Simulation summary

Within r2SCAN, Bi$_{2}$Os$_{2}$O$_{7}$ (space group #227) is found to have a mean atomic volume of 12.7 Å³ per atom.

Experiment gives NaSn2As2 (R-3m) a volume of 25.55 Å³/atom (diffraction). NaSn2As2 (space group R-3m) was studied in PBEsol, where its mean atomic volume equals 25.4 Å³ per atom.